{"compound": "ordered Ga0.25In0.75Sb", "space_group": "Amm2", "system": "+3.6% uniaxial strain along [010]", "method": "PBEsol", "mean atomic volume [Å³ per atom]": 33.6}
{"compound": "MgZn5O6", "space_group": "P3m1", "system": "-2% uniaxial strain along [1-100]", "method": "r²SCAN", "unit-cell parameter a [Å]": 3.206, "unit-cell parameter c [Å]": 15.68, "volumetric mass density [g/cm^3]": 5.245, "average nearest-neighbor distance ⟨d_NN⟩ [Å]": 1.969, "minimum distance from O to its nearest neighbors [Å]": 1.954, "largest O–ligand distance in the first coordination shell [Å]": 1.983}
{"compound": "SnCd3Se2Te2", "space_group": "Pm", "method": "LDA", "DOS within ~0.2 eV of E_F [states/eV per atom]": 0.271}
{"compound": "BiP", "space_group": "R3m", "method": "PBEsol", "lowest q = 0 optical phonon frequency ν_opt (minus sign if imaginary) [cm⁻¹]": 122.4}
{"compound": "PbSe", "space_group": "Cmcm", "system": "+2.4% uniaxial strain along [100]", "experiment": "unstrained PbSe (Fm-3m): volume 28.45 Å³/atom (120 K, diffraction)", "method": "rev-vdW-DF2", "mean atomic volume [Å³ per atom]": 29.0}
{"compound": "ordered GaSe0.5S0.5", "space_group": "P6_3mc", "system": "+0.75% biaxial strain in the (0001) plane", "method": "PBE+D3(BJ)", "electron effective mass [m0]": 0.15}
{"compound": "LiMg2", "space_group": "P63/mmc", "method": "PET-OMat-S (machine-learned potential)", "mean atomic volume [Å³ per atom]": 21.6}
{"compound": "Hf3Ge3N8", "space_group": "R3", "method": "PBEsol", "remark": "doubtful", "unit-cell parameter c [Å]": 6.470}
{"compound": "AlSb", "system": "on the lattice of GaSb", "experiment": "unstrained AlSb (F-43m): shear modulus 33 GPa (polycrystal, 298 K), Young's modulus 83 GPa (polycrystal, 298 K), C11 87.69 GPa (single crystal, 298 K), C12 43.41 GPa (single crystal, 298 K); unstrained AlSb (cubic ZnS structure, F-43m): C44 41.6 GPa", "method": "r²SCAN+D3(BJ)", "Voigt–Reuss–Hill shear modulus [GPa]": 32.86, "polycrystalline Young's modulus (Hill) [GPa]": 84.22, "C11 [GPa]": 94.06, "C12 [GPa]": 49.35, "C44 [GPa]": 42.54}
{"compound": "Ga2AlN3", "space_group": "P6_3mc", "experiment": "Ga2AlN3 (alloy, P63mc): band gap 4.09 eV (film, photoluminescence peak)", "method": "WC", "theoretical band gap E_g [eV]": 2.47}
{"compound": "Mn2OSe", "space_group": "P-4m2", "system": "-1% biaxial strain in the (001) plane", "method": "PBEsol", "largest single-site spin moment (m_max) [Bohr magnetons]": 3.218, "E(ε) − E(0) [meV atom⁻¹]": 1.001, "mean biaxial stress (tension positive) [GPa]": -1.116}
{"compound": "InGa2As2Sb", "space_group": "I-4m2", "method": "r²SCAN", "mean atomic volume [Å³ per atom]": 26.7}
{"compound": "ordered Ge0.25Si0.75O2", "space_group": "Cmmm", "system": "+1% biaxial strain in the (001) plane, other dimensions held", "method": "PBEsol", "E(ε) − E(0) [meV atom⁻¹]": 2.602, "mean biaxial stress (tension positive) [GPa]": 5.485}
{"compound": "α-Cr2O3", "system": "at 10 GPa", "experiment": "Cr2O3 (R-3c) at ambient pressure: volume 9.64 Å³/atom (diffraction)", "method": "PBE", "mean atomic volume [Å³ per atom]": 9.3}
{"compound": "Mg2CoMnO5", "space_group": "Ima2", "method": "PBE+U", "net magnetization [Bohr magnetons per atom]": 0.00}
{"compound": "C", "space_group": "Fd-3m", "experiment": "shear modulus 535.7 GPa (diamond), Young's modulus 1141 GPa (diamond, natural diamond), C44 577 GPa (cubic, single crystal), transverse speed of sound 12.3 km/s (diamond, derived from measured elastic constants), Debye temperature 2200 K (diamond, single crystal, calorimetric)", "method": "BLYP", "Voigt–Reuss–Hill shear modulus [GPa]": 487.1, "polycrystalline Young's modulus (Hill) [GPa]": 1032, "C44 [GPa]": 513.1, "transverse elastic wave velocity in the polycrystal [km s⁻¹]": 12.08, "Debye temperature from elastic constants [K]": 2159}
{"compound": "NaBiTi2O6", "space_group": "P4mm", "experiment": "Na0.5Bi0.5TiO3 (alloy, rhombohedral perovskite, R3c): density 6.01 g/cm³ (ceramic, X-ray density, powder XRD Rietveld)", "method": "PBE", "volumetric mass density [g/cm^3]": 5.279, "average nearest-neighbor distance ⟨d_NN⟩ [Å]": 1.959, "unit-cell parameter a [Å]": 5.365, "unit-cell parameter c [Å]": 4.629, "minimum distance from Bi to any other atom [Å]": 2.283}
{"compound": "Li2TaNbO6", "space_group": "C2", "system": "+0.5% biaxial strain in the (100) plane", "method": "PBEsol", "unit-cell parameter a [Å]": 5.031, "lattice parameter b [Å]": 9.643, "unit-cell parameter c [Å]": 5.070, "volumetric mass density [g/cm^3]": 5.299, "average nearest-neighbor distance ⟨d_NN⟩ [Å]": 1.977, "minimum distance from Ta to its nearest neighbors [Å]": 1.957}
{"compound": "Li2TiWF12", "space_group": "R-3m", "system": "-3% biaxial strain in the (0001) plane", "method": "LDA", "remark": "doubtful", "electron effective mass [m0]": 5.90}
{"compound": "Ag2PtNi", "space_group": "P3m1", "method": "PW91", "net magnetization [Bohr magnetons per atom]": 0.20}
{"compound": "HfW3S4O4", "space_group": "Cmmm", "system": "+1.5% biaxial strain in the (001) plane, other dimensions held", "method": "PBE", "average nearest-neighbor distance ⟨d_NN⟩ [Å]": 2.192, "minimum distance from S to its nearest neighbors [Å]": 2.415, "largest S–ligand distance in the first coordination shell [Å]": 2.491}
{"compound": "Cs2SnGeCl6", "space_group": "Pm", "method": "r²SCAN", "average of the 7 shortest interatomic distances from the Cs site [Å]": 3.576}
{"compound": "Fe2Co4InSi", "space_group": "R-3m", "method": "PET-OMat-S (machine-learned potential)", "bulk modulus [GPa]": 181}
{"compound": "HfZr2S6", "space_group": "P-3m1", "system": "-1.5% biaxial strain in the (0001) plane", "method": "PET-OMat-S+D3(BJ) (machine-learned potential)", "mean atomic volume [Å³ per atom]": 18.1}